Calculated properties

HSE run on rhombohedral BaTiO3 in R3m finished: calculated widest band gap in the vicinity of the Fermi level = 3.739 eV, calculated HOMO-LUMO gap = 3.739 eV; vs measured: BaTiO3 (P4mm): band gap 3.2 eV
HSE06@PBE run on post-perovskite MgGeO3 in Cmcm, No. 63 finished: calculated widest band gap in the vicinity of the Fermi level = 4.522 eV, calculated HOMO-LUMO gap = 4.522 eV; vs measured: MgGeO3 (Pbca): optical gap 5.68 eV (polycrystal, 295 K, diffuse reflectance)
r²SCAN run on Ga3AlP4 in Pmm2 finished: calculated widest band gap in the vicinity of the Fermi level = 1.898 eV, calculated HOMO-LUMO gap = 1.898 eV
r²SCAN0 run on Li2ClBr in P3m1 finished: calculated widest band gap in the vicinity of the Fermi level = 7.579 eV, calculated HOMO-LUMO gap = 7.579 eV
r²SCAN run on ZrNCl, Br incorporated on the Cl sublattice (Br_Cl) in a sheet, 1 out of 8 finished: calculated widest band gap in the vicinity of the Fermi level = 2.239 eV, calculated HOMO-LUMO gap = 2.239 eV
r²SCAN run on defect chalcopyrite CdGa2Te4, neutral missing Ga atom (v_Ga) (site 2 of 2), 35-atom supercell finished: calculated widest band gap in the vicinity of the Fermi level = 0.487 eV, calculated HOMO-LUMO gap = 0.000 eV
HSE06@PBE run on Y2SSe2 in P-6m2, under -1% of biaxial strain in the (0001) plane (on the ordered crystal's own axes) finished: calculated widest band gap in the vicinity of the Fermi level = 1.833 eV, calculated HOMO-LUMO gap = 1.833 eV
GGA-PBEsol run on wurtzite LiF in P6_3mc, No. 186, O incorporated on the F sublattice (O_F), 1 out of 18 finished: calculated widest band gap in the vicinity of the Fermi level = 5.247 eV, calculated HOMO-LUMO gap = 0.725 eV; vs measured: undoped LiF (NaCl structure, Fm-3m): band gap 13.6 eV
HSEsol run on LuScTa2O8 in C2, No. 5, neutral missing O atom (v_O) (site 2 of 4), 24-atom supercell finished: calculated widest band gap in the vicinity of the Fermi level = 2.934 eV, calculated HOMO-LUMO gap = 1.974 eV
HSE06@PBE run on Hf2N2O in C2/m, neutral Hf vacancy (next to 4 N and 2 O), 30-atom cell finished: calculated widest band gap in the vicinity of the Fermi level = 1.714 eV, calculated HOMO-LUMO gap = 1.348 eV
DFT-LDA run on ZrSnS3Se in P3m1, No. 156, neutral missing S atom (v_S) (site 3 of 3), 24-atom supercell finished: calculated widest band gap in the vicinity of the Fermi level = 0.361 eV, calculated HOMO-LUMO gap = 0.361 eV
PBE0 run on W3MoSe8 in P-6m2, As substituting for Se (site 1 of 4), 1 in 24 finished: calculated widest band gap in the vicinity of the Fermi level = 0.917 eV, calculated HOMO-LUMO gap = 0.000 eV
B3LYP run on In5P4Sb in I-4m2, No. 119 finished: calculated widest band gap in the vicinity of the Fermi level = 1.012 eV, calculated HOMO-LUMO gap = 1.012 eV
DFT-LDA run on ScAlN2 in R-3m, No. 166, Hf incorporated on the Sc sublattice (Hf_Sc), +2% (0001) biaxial strain ({111} of the parent cubic lattice), 1 out of 8 replaced finished: calculated widest band gap in the vicinity of the Fermi level = 0.282 eV, calculated HOMO-LUMO gap = 0.000 eV
HSE06@PBE run on GeSnO4 in Pmn2_1, No. 31, neutral Sn-on-Ge antisite defect (Sn_Ge), 24-atom supercell finished: calculated widest band gap in the vicinity of the Fermi level = 3.177 eV, calculated HOMO-LUMO gap = 3.177 eV
PBE0 run on Cd3Ga2O6 in Cm finished: calculated widest band gap in the vicinity of the Fermi level = 1.583 eV, calculated HOMO-LUMO gap = 1.583 eV